First-principles data

* SrIn2I4 (C2/m): r2SCAN+SOC average volume per atom 44.3 Å^3/atom
* ordered Cd₀.₇₅Mg₀.₁₂₅Zn₀.₁₂₅S₀.₇₅Se₀.₂₅ (Fmm2): PBEsol average volume per atom 24.5 Å^3/atom
* tetragonal InTe (I4/mcm): PBEsol average volume per atom 30.5 Å^3/atom [measured: InTe (Fm-3m): volume = 29.22 Å³/atom (diffraction)]
* ordered K₀.₅Na₀.₅CaBr₃ (R3): PBEsol average volume per atom 32.4 Å^3/atom
* LaPd₇As₂ (I4/mmm): MACE-MPA-0 (machine-learned potential) average volume per atom 18.0 Å^3/atom
* Sr₂CuAgZn (Cm): PBEsol average volume per atom 24.5 Å^3/atom
* Rb₂WClI₄Br (I4mm): mBEEF average volume per atom 39.8 Å^3/atom
* YScPt (P6̄2m): PBEsol average volume per atom 21.9 Å^3/atom
* Sr2Ag2ZrSe3S2 (C2/m): HSE06 average volume per atom 24.4 Å^3/atom
* La₂PtAuGe₄ (P1̄): PET-MAD-S 1.6 (machine-learned potential) average volume per atom 21.7 Å^3/atom
* Er₂RuAu₃Sn₂ (P4̄m2): PBEsol average volume per atom 19.8 Å^3/atom
* ordered NiRuCo₂Si₁.₅Ge₀.₅ (Pm): r2SCAN average volume per atom 11.5 Å^3/atom
* ordered Sn₀.₇₅Ge₀.₂₅S₀.₂₅Se₁.₇₅ (Cm): rVV10 average volume per atom 25.7 Å^3/atom
* CaLa4N4 (I4/m): r2SCAN average volume per atom 20.5 Å^3/atom
* CaCuPd₃Zn₂ (Fmm2): r2SCAN average volume per atom 16.0 Å^3/atom
* ordered Li₂RhAl₀.₂₅Ga₀.₇₅ (P4̄3m): PBEsol average volume per atom 13.2 Å^3/atom